DFT results

Ge2 Se1 Sn2 Te3 (space group Cm), -2% uniaxial strain along [001] / revPBE (remark: doubtful) / electron effective mass: 0.27 m₀
α-silicon nitride (space group P31c), +1% biaxial strain in the (11-20) plane, other dimensions held / r²SCAN (remark: doubtful: the result may have an error that comes from the set-up or the analysis) / electron effective mass: 0.56 m₀; vs experiment: Si3N4 (amorphous): electron mass = 0.5 m_e (film, approximate value)
Cu1 La1 S2 (space group P2_1/c), +1% uniaxial strain along [010] / GGA-PBEsol / electron effective mass: 0.46 m₀
In2AlP2As (space group P3m1) / GGA-PBE / electron effective mass: 0.07 m₀
Al3 N6 Sc2 Y1 (space group C2/m) / GGA-PBEsol / electron effective mass: 0.35 m₀
Na2SiO3 (space group Cmc21) / r2SCAN+D4 / electron effective mass: 0.47 m₀
Br3 Cs2 I3 Ti1 (space group R3m) / WC (remark: doubtful) / electron effective mass: 1.92 m₀
cadmium sulfide (space group P6_3mc) / PW91 / electron effective mass: 0.12 m₀; vs experiment: CdS (hexagonal, P63mc): electron mass = 0.21 m_e
Mg3 Se4 Zn1 (space group R-3m) / GGA-PBE / electron effective mass: 0.26 m₀
Al1 In1 N3 Sc1 (space group P3m1) / AM05 / electron effective mass: 0.52 m₀
Bi1 Ge1 In1 Te4, atomically thin sheet, -0.5% biaxial strain in its plane / GLLB-SC / electron effective mass: 0.27 m₀
Cl1 H1 Li2 O1 (space group Pnma), -1.2% biaxial strain in the (001) plane / GGA-PBEsol / electron effective mass: 0.57 m₀
Hg1 S3 Se2 Zn4 (space group Cm) / WC (remark: doubtful: the gap is so narrow that the bands may be inverted) / electron effective mass: 0.07 m₀
Mg3 S1 Se1 Te1 (space group P3m1), +0.5% uniaxial strain along [11-20] / r2SCAN+rVV10 / electron effective mass: 0.23 m₀
Al1 Ga3 O6 (space group R3) / LDA / electron effective mass: 0.26 m₀
ruthenium tetroxide (space group C2/c), at 8 GPa / r2SCAN+rVV10 / electron effective mass: 1.80 m₀
Al3 Ga1 In2 N6 (space group Cm), -3.6% biaxial strain in the (001) plane / PBE+D4 / electron effective mass: 0.21 m₀
Ga1 In2 N4 Sc1 (space group P3m1), -2.4% biaxial strain in the (0001) plane / WC / electron effective mass: 0.15 m₀
N8 Pb1 Si5 (space group Pm) / GFN1-xTB (tight binding) (remark: doubtful) / electron effective mass: 1.62 m₀
tetragonal ZrOS (space group P4/nmm), -1.5% biaxial strain in the (001) plane / r²SCAN / electron effective mass: 0.42 m₀
Al1 Cu2 Ga1 Te4 (space group I-4) / PBEsol+D3 (remark: doubtful) / electron effective mass: 0.21 m₀
Pb1 Te2 Zn1 (space group P-4m2) / LDA (remark: doubtful: the gap is so narrow that the bands may be inverted) / electron effective mass: 0.22 m₀
TiWO5 (space group I4mm) / GGA-PBE (remark: doubtful) / electron effective mass: 0.38 m₀
Ge3 O9 Sn1 Ti2 (space group P4/mmm) / optB88-vdW / electron effective mass: 0.31 m₀
IGZO (space group R3m), +2% biaxial strain in the (0001) plane, other dimensions held / GGA-PBEsol / electron effective mass: 0.17 m₀; vs experiment: unstrained InGaZnO4 (R-3m): electron mass = 0.2 m_e (Seebeck coefficient against carrier density)
scandium aluminate (space group R3c) / r²SCAN / electron effective mass: 3.38 m₀
As1 Cl1 O4 Y4 (space group P2/m), +0.5% uniaxial strain along [010] / LDA / electron effective mass: 0.64 m₀
Cu1 K1 O1 (space group I4/mmm), on the lattice of RbCuO / r²SCAN / electron effective mass: 0.65 m₀
Mo2 S1 Se7 W2 (space group Pm), +4.5% biaxial strain in the (001) plane / GFN1-xTB (tight binding) / electron effective mass: 0.90 m₀
Bi1 Na1 O2 (space group R-3m) / GGA-PBE / electron effective mass: 0.34 m₀
Zn2Cd4SeTe5 (space group Pmm2), +0.8% biaxial strain in the (010) plane / LDA / electron effective mass: 0.05 m₀
O6 Pb3 Te1 (space group Cmcm) / LAK / electron effective mass: 0.60 m₀